When ordered SrRu2Si1.5Ge0.5 (Amm2) is calculated with DFT-LDA, the density of states within about 0.2 eV of the Fermi level is 0.394 states/eV per atom. When B6 Ta1 W2 (R-3m) (-1.5% strain along [11-20], no Poisson relaxation) is calculated with PET-OMAD-S (machine-learned potential), the lowest optical phonon at the zone centre (negative if imaginary) is 87.32 cm⁻¹. When TiBrCl2 (P1) is calculated with BEEF-vdW, the magnetic moment is 0.25 μB/atom. We ran SevenNet-0 (machine-learned potential) on Ag1 Li1 O4 Sr2 (P4/mmm) and found that its formation energy is -1.82 eV/atom. We ran PET-OMat-S (machine-learned potential) on ordered MgS0.5Te0.5 (P3m1) (-1% strain applied along the [0001] axis) (remark: without LO-TO splitting) and found that its highest zone-center phonon is 363 cm-1. We ran PET-MAD-S 1.6 (machine-learned potential) on Hg2 Te3 Zn1 (I-4m2) and found that its volume is 33.0 Å³/atom. We ran r²SCAN+rVV10 on Co10 Nb1 Ti1 (C2/m) (remark: doubtful) and found that its magnetic moment is 1.13 μB/atom. When Al2 Nb1 Ni1 (Pmmn) is calculated with DFT (r2SCAN), the density of states within about 0.2 eV of the Fermi level is 0.542 states/eV per atom. We ran vdW-DF-cx on Ga2 Po1 S4 (I4/m) (under biaxial strain of +3.6% in the (001) plane) and found that its volume is 24.4 Å³/atom. Measurements on CuC2N3 (Cmcm) find a highest zone-centre phonon of 2294 cm⁻¹ (powder, Raman and infrared spectroscopy). We ran MACE-MPA-0+D3(BJ) (machine-learned potential) on copper(I) dicyanamide (Cmcm) (remark: doubtful: it relaxed to a cell whose proportions differ from the given one's by over 8%; without LO-TO splitting) and found that its highest zone-center phonon is 2365 cm-1. In experiments on unstrained CoB (Pnma), the band gap is 0 eV (a metal, no gap). We ran DFT (PBEsol) on cobalt monoboride (Pnma) (under biaxial strain of +1.6% in the (001) plane) and found that its computed band gap is 0.00 eV. We ran PET-OMat-S (machine-learned potential) on Ca2 La1 Se6 Ta1 (R-3) and found that its formation energy is -1.43 eV/atom. When beryllium telluride (Cmc2_1) is calculated with DFT (PBEsol), the volume is 22.1 Å³/atom. When In4Se3S2 (C2/m) is calculated with DFT (PBEsol), the volume is 24.2 Å³/atom. We ran hybrid DFT (HSE06) on In1 Mn1 (P4/mmm) (remark: doubtful; without LO-TO splitting) and found that its highest zone-center phonon is 171 cm-1. When Ag1 Ba1 H6 Ir1 (F-43m) is calculated with revTPSS, the electron effective mass is 0.68 m_e. When Br3 Cs1 K2 (P-3m1) is calculated with DFT (PBEsol), the volume is 38.7 Å³/atom. When C1 Sn7 (Amm2) is calculated with HISS, the computed band gap is 0.00 eV. When In3 N2 P1 Sc6 (C2/m) is calculated with DFT (r2SCAN), the volume is 18.7 Å³/atom. We ran DFT (PBEsol) on F8 In1 Pt2 (C2/m) (under biaxial strain of +1% in the (010) plane) and found that its volume is 15.2 Å³/atom. We ran hybrid DFT (HSE06) on Cu1 Hg3 (I4/mmm) and found that its density of states within about 0.2 eV of the Fermi level is 0.274 states/eV per atom. Measurements on BN (P63/mmc) find a band gap of 6.1 eV (h-BN). We ran hybrid DFT (HSE06) on h-boron nitride (P6_3/mmc) and found that its computed band gap is 5.52 eV. When Pd3 Si2 (R-3m) (under biaxial strain of -1.2% in the (0001) plane) is calculated with MACE-MPA-0 (machine-learned potential), the lowest optical phonon at the zone centre (negative if imaginary) is 59.68 cm⁻¹. We ran PET-OMat-S (machine-learned potential) on copper(II) carbodiimide (Cmcm) (lattice parameters set to NiCN2 values) and found that its highest zone-centre vibration of the computed cell is 1985 cm⁻¹. When BaSrIrNiO6 (F-43m) is calculated with DFT (PBEsol), the lowest optical phonon at the zone centre (negative if imaginary) is -74.51 cm⁻¹. When Ag1 Cu1 Sn1 (R-3m) is calculated with PBEsol+D3(BJ), the density of states within about 0.2 eV of the Fermi level is 0.314 states/eV per atom. We ran BEEF-vdW on Hf3 O1 (R-3c) and found that its computed band gap is 0.00 eV. We ran DFT (r2SCAN) on ordered Mg0.5Cd0.5S (Cm) and found that its formation energy is -1.24 eV/atom. Experimentally, unstrained MgTe (P63mc) has a volume of 33.00 Å³/atom (diffraction). We ran PET-OMAD-S+D3(BJ) (machine-learned potential) on wurtzite magnesium telluride (P6_3mc) (under biaxial strain of +1.5% in the (0001) plane) and found that its volume is 32.6 Å³/atom. When Ba2MnZn2As2O2 (I4/mmm) (+0.5% biaxial strain in the (001) plane) is calculated with hybrid DFT (HSE06), the magnetic moment is 0.55 μB/atom. We ran DFT (r2SCAN) on ordered Sr3As0.5P1.5 (Cm) (remark: doubtful: it relaxed to a cell whose proportions differ from the given one's by over 8%) and found that its volume is 32.1 Å³/atom. We ran OFR2 on Au3 Ni1 (P4/mmm) and found that its formation energy is 0.04 eV/atom.